With HSE06@PBE, we obtain for Ga₂AlAs₃ (No. 156) a theoretical band-gap energy of 1.53 eV.
With MS2, we obtain for Sc₂Sn₂O₇ (No. 227) (under 3 GPa pressure) a theoretical band-gap energy of 3.24 eV.
With PBEsol, we obtain for ZrS (No. 187) (at the lattice parameters of TiS) a theoretical band-gap energy of 0.00 eV. When unstrained ZrS (NaCl type, Fm-3m) is measured, the band gap is 0 eV (a metal, no gap).
With HSE06, we obtain for CoF2 (P42/mnm) (remark: not the ground state) a theoretical band-gap energy of 4.95 eV.
Calculations on α-quartz SiO₂ (No. 154) (under uniaxial strain of +3% in the [0001] direction, other dimensions fixed) with GLLB-SC yield a theoretical band-gap energy of 9.58 eV. When unstrained SiO2 (hexagonal, P3121) is measured, the band gap is 8.9 eV (direct).
Calculations on ordered Sn₀.₂Si₀.₈C (No. 156) (biaxially strained by +1% in the (112̄0) plane) with B3LYP yield a theoretical band-gap energy of 2.05 eV.
Calculations on Ba3ZrTi2O9 (P4/mmm) (+4.5% shear strain between [110] and [001]) with optB88-vdW yield a theoretical band-gap energy of 1.73 eV.
With HSE06, we obtain for ordered Cd₀.₂₅Zn₀.₇₅S (No. 6) a theoretical band-gap energy of 3.04 eV. Experimentally, Cd0.25Zn0.75S (alloy, P63mc) has a band gap of 3.2 eV (film, optical absorption).
Calculations on CaCd₂As₂ (No. 164) with PBE0 yield a theoretical band-gap energy of 1.45 eV.
With r2SCAN, we obtain for Ti₄WC₂N₃ (No. 160) a theoretical band-gap energy of 0.00 eV.
With HSE06, we obtain for AgLi₂N (No. 123) a theoretical band-gap energy of 1.28 eV.
Calculations on MgTiO3 (P4mm) with GW (G0W0 from PBE) yield a theoretical band-gap energy of 4.48 eV. In experiments on MgTiO3 (R-3), the band gap is 3.7 eV (298 K).
With HSE06, we obtain for Ba₂TiSnO₆ (No. 123) a theoretical band-gap energy of 3.24 eV.
With PBEsol, we obtain for YCuOS (No. 25) (under 20 GPa pressure) a theoretical band-gap energy of 0.00 eV.
With HSE06, we obtain for GeSnO₃ (No. 221) a theoretical band-gap energy of 3.03 eV.
Calculations on GeO (No. 129) (under 1 GPa pressure) with rev-vdW-DF2 yield a theoretical band-gap energy of 0.96 eV.